First-principles data

We ran r2SCAN meta-GGA on AlGa2MgZn4 (space group C2/m) (SL with (m, n) = (1, 1)) and found that its ΔEf is 0.04 eV/atom.

We ran rev-vdW-DF2 on Mo2Se4Te4TiV (space group P3m1) (SL with (m, n) = (1, 1)) and found that its DOS near EF (about ±0.4 eV) is 0.482 states/eV per atom, its spin polarisation near the Fermi level is -10.87 % and its maximum local spin moment is 0.805 μ_B.

When HfSSe3Zr (space group Pm) is calculated with r²SCAN+D3(BJ) (remark: doubtful), the me* is 0.55 m_0.

When TiCo2Rh (space group P4/mmm) is calculated with DFT (PBEsol), the volume per atom is 11.9 Å3/atom.

When BiCs2SbTe4 (space group Pm) (SL with (m, n) = (1, 1)) is calculated with PBEsol+D3(BJ) (remark: doubtful), the directional harmonic mean hole mass ⟨1/mh*⟩⁻¹ is 1.131 m_0.

When Pd2V (space group Immm) is calculated with vdW-DF3-opt2, the volume per atom is 14.1 Å3/atom. Measurements on it find a volume of 14.18 Å³/atom (diffraction).

When Sc4Mn4Si3Ge (space group Pm) is calculated with PET-OMat-S (machine-learned potential), the volume per atom is 15.9 Å3/atom.

We ran r2SCAN meta-GGA on ordered Al0.5In0.5Se (space group P4/mmm) (SL with (m, n) = (1, 1)) and found that its density ρ is 5.428 g/cm³, its mean distance to the closest neighbouring atom is 2.827 angstrom, its lattice constant a is 4.027 angstrom, its lattice parameter c is 5.654 angstrom, its average distance from In to its 6 nearest neighbors is 2.841 angstrom and its average distance from Al to its 6 nearest neighbors is 2.841 angstrom.

We ran DFT (PBEsol) on Fe2GaTi (space group P4/mmm) and found that its DOS near EF (about ±0.4 eV) is 1.151 states/eV per atom and its maximum local spin moment is 0.281 μ_B.

When ordered TiTa0.5Nb0.5 (space group P2_1/m) (SL with (m, n) = (2, 2)) is calculated with r2SCAN meta-GGA, the average distance from Nb to its 8 nearest neighbors is 2.853 angstrom and the average distance from Ta to its 8 nearest neighbors is 2.856 angstrom.

We ran rSCAN on Tl2K2SeS (space group Pmc21) (1 + 1 superlattice) and found that its computed energy band gap is 1.49 eV.

We ran DFT (PBEsol) on Ge2SeTe (space group Pm) and found that its reflectance (589 nm) is 48.93 %, its refractive index n (λ = 589 nm) is 4.839, its extinction coefficient κ (λ = 589 nm) is 1.952, its refractive index n (λ = 193 nm) is 0.992 and its extinction coefficient κ (λ = 193 nm) is 2.009.

When Ag2AlO4Sc (space group P2/c) (SL with (m, n) = (2, 2)) is calculated with HSE06 hybrid DFT, the volume per atom is 12.4 Å3/atom.

We ran rSCAN on Al2CuRu (space group P4/mmm) (SL with (m, n) = (1, 1)) and found that its volume per atom is 13.2 Å3/atom.

When TiAlRu (space group Pmmm) (1 + 1 superlattice) is calculated with rev-vdW-DF2 (remark: doubtful: it includes the strain energy of another functional's geometry), the ΔEf is -0.51 eV/atom.

We ran SG4 on Nb3Tl (space group Pm-3n) and found that its ΔEf is 0.13 eV/atom.

We ran HSE06 hybrid DFT on BaCu3Si (space group P4/nmm) and found that its computed energy band gap is 0.00 eV.

We ran DFT (PBEsol) on LaPtCu2 (space group R3m) and found that its DOS near EF (about ±0.4 eV) is 0.455 states/eV per atom.

We ran DFT (PBEsol) on A15 PtTi3 and found that its volume per atom is 15.4 Å3/atom. As measured, PtTi3 (Pm-3n) has a volume of 15.91 Å³/atom (diffraction).

We ran HSE06 hybrid DFT on MoSi2-type AlCr2 and found that its C44 is 135.7 GPa, its VRH Poisson's ratio is 0.231, its longitudinal wave speed cL in a polycrystal is 8.055 km s⁻¹, its S-wave velocity of the polycrystalline material is 4.761 km s⁻¹ and its Debye temperature (elastic) is 682.4 K.

We ran HSE06 hybrid DFT on AlCoMn2 (space group F-43m) and found that its magnetization M is 2.11 μB/atom. In experiments on it, the saturation moment per atom is 0.4825 μB (polycrystal, spontaneous magnetisation from isotherms at 2 K up to 10 T).

We ran r²SCANh on BaSnN2 (space group I-42d) and found that its computed energy band gap is 2.64 eV.

When WO3 (space group P63) is calculated with r²SCAN-L, the volume per atom is 12.1 Å3/atom. Measurements on WO3 (P21/c) find a volume of 13.22 Å³/atom (diffraction).

When MoPd2Pt2W (space group Pmm2) (SL with (m, n) = (1, 1)) is calculated with EAM (force field), the volume per atom is 15.8 Å3/atom.

We ran BEEF-vdW on CrFeIrPt (space group Pmm2) (SL with (m, n) = (2, 2)) (remark: not the ground state) and found that its magnetization M is 1.43 μB/atom.

We ran HSE06 hybrid DFT on VRh (space group Cmmm) and found that its volume per atom is 13.2 Å3/atom. When VRh (P4/mmm) is measured, the volume is 13.58 Å³/atom (diffraction).

When CdI2-type NiO2 is calculated with r²SCAN+rVV10, the me* is 0.81 m_0.

When HfZrCu2SnSiP2 (space group Pmm2) (1 + 1 superlattice) is calculated with r2SCAN meta-GGA, the computed energy band gap is 0.00 eV.

When Ba2GaNbO6 (space group Fm-3m) is calculated with HSE06 hybrid DFT, the lattice constant a is 8.043 angstrom, the density ρ is 6.808 g/cm³, the mean distance to the closest neighbouring atom is 2.165 angstrom and the average distance from Ba to its 12 nearest neighbors is 2.844 angstrom.

When alpha-ThSi2-type CaSi2 is calculated with PET-OMat-S (machine-learned potential), the ΔEf is -0.37 eV/atom. In the lab, CaSi2 (R-3m) shows a formation enthalpy of -113 kJ/mol (give or take 0.017, at 298 K, from vapour pressures by Knudsen effusion).

When CoRhSiTi (space group Cmme) (SL with (m, n) = (1, 1)) is calculated with DFT (PBEsol), the magnetization M is 0.02 μB/atom.

When Al2CuTi2 (space group I4mm) is calculated with EAM (force field) (remark: doubtful: it relaxed to a cell whose proportions differ from the given one's by over 8%), the Hill-averaged shear modulus GH is 28.71 GPa, the isotropic Young's modulus in the Voigt–Reuss–Hill (VRH) scheme is 76.33 GPa, the C11 is 139.7 GPa, the C12 is 43.35 GPa, the C13 is 63.04 GPa and the C33 is 75.92 GPa.